DFT results

Zn3SeTe2 (P63mc, hexagonal) / DFT (PBEsol) / effective mass of electrons 0.09 m_e
SrPb2C3O9 (C2, monoclinic) / RS-DDH / calculated energy band gap 6.26 eV
Sc2PbHfO6 (R3, rhombohedral), Mn on the Sc site (site 2 of 2), 1 out of 8 / r2SCAN+rVV10 / substitutional energy 5.07 eV
cubic BaFeO3 (Pm-3m) / DFT (PBEsol) / net spin moment 0.70 Bohr magnetons per atom; vs expt.: saturation moment per atom 0.7 μB (cubic perovskite, powder, in a saturating field, magnetisation)
Rh2Pd3 (R-3m, rhombohedral), (0001) surface, 11.1 Å thin film / DFT (PBEsol) / surface energy σ 2.77 J/m²
InSbO3, Ge on the In site in a sheet, 1 out of 6 / sX-LDA / ionization potential (IP) 3.52 eV
CdHgC4N4S4 (I-4), P substituting for S, 12.5% P / LAK (remark: doubtful) / calculated maximum gap around the Fermi energy 1.371 eV; vs expt.: undoped CdHgC4N4S4 (I-4): band gap 3.27 eV
Y3Cu2Ga9 (C2/m, monoclinic), Pb on the Ga site (6-fold site), 1 out of 18 / DFT (PBEsol) / near-Fermi-level density of states (DOS, window half-width ≈ 0.4 eV) 0.310 states/eV per atom
Mg5Au3 (I4/mcm), (100) surface, 10.6 Å film / DFT (r2SCAN) / E_vac − EF 3.94 eV
Ag2MnSnBr6 (R-3, rhombohedral) / DFT (PBEsol) / mean atomic volume 27.2 A^3/atom
V2IrC (R3m, rhombohedral), (11-20) surface, 4.2 Å thin film / DFT (r2SCAN) / E_vac − EF 4.41 eV
HfZrSSe3 (P2/m), neutral Zr vacancy (next to 2 S and 4 Se), 24-atom cell / DSH / calculated maximum gap around the Fermi energy 1.251 eV / calculated E_gap (HOMO-LUMO) 1.251 eV
Sc2Si3 (Fdd2, orthorhombic), Ta on the Sc site, 1 out of 12 / DFT (PBEsol) / near-Fermi-level density of states (DOS, window half-width ≈ 0.4 eV) 0.396 states/eV per atom
Ru2CoNi (P-6m2, hexagonal), (11-20) surface, 3.9 Å thin film / PBEsol+SOC / E_vac − EF 4.52 eV
Cu8P (I4/mmm, tetragonal), (100) surface, 15.1 Å thin film / PET-MAD-S 1.6 (machine-learned potential) / surface energy σ 1.62 J/m²
PdZrAs2 (P4/nmm), (101) surface, 14.2 Å film / hybrid DFT (HSE06) / E_vac − EF 4.91 eV
BNbO4 (F-43m, cubic), P on the O site, 1 out of 16 / DD-RSH-CAM / calculated maximum gap around the Fermi energy 4.156 eV / calculated E_gap (HOMO-LUMO) 4.156 eV / total magnetic moment per cell 1 μB / highest spin moment of any atom 0.363 μB
pyrite platinum diphosphide, neutral P vacancy, cell size N_atoms = 24 / hybrid DFT (HSE06) / calculated maximum gap around the Fermi energy 0.247 eV / calculated E_gap (HOMO-LUMO) 0.247 eV / total magnetic moment per cell 1 μB / highest spin moment of any atom 0.309 μB
Ag3Cu7 (P4/mmm, tetragonal), (101) surface, 11.2 Å thin film / DFT (r2SCAN) / surface energy σ 1.47 J/m²
TiMo (Pmmn, orthorhombic), (100) surface, 4.4 Å thin film / hybrid DFT (HSE06) / near-Fermi-level density of states (DOS, window half-width ≈ 0.2 eV) 0.817 states/eV per atom
RbKZn2P2 (P-3m1, trigonal), (11-20) surface, 10.1 Å thin film / DFT (PBEsol) / surface energy σ 0.54 J/m²
ScIn3S6 (P21/m, monoclinic), neutral S vacancy (site 5 of 6), 40-atom supercell, elemental reference states / PET-OMat-S (machine-learned potential) / formation energy E_f 1.91 eV
SrLa2Bi9 (P4/mmm, tetragonal), Ge on the Bi site (site 2 of 4), 1 out of 18 / PET-OMAD-S (machine-learned potential) / substitutional energy 0.15 eV
zincblende beryllium selenide (F-43m, cubic) / HISS / calculated maximum gap around the Fermi energy 3.849 eV / calculated E_gap (HOMO-LUMO) 3.849 eV; vs expt.: band gap 4.2 eV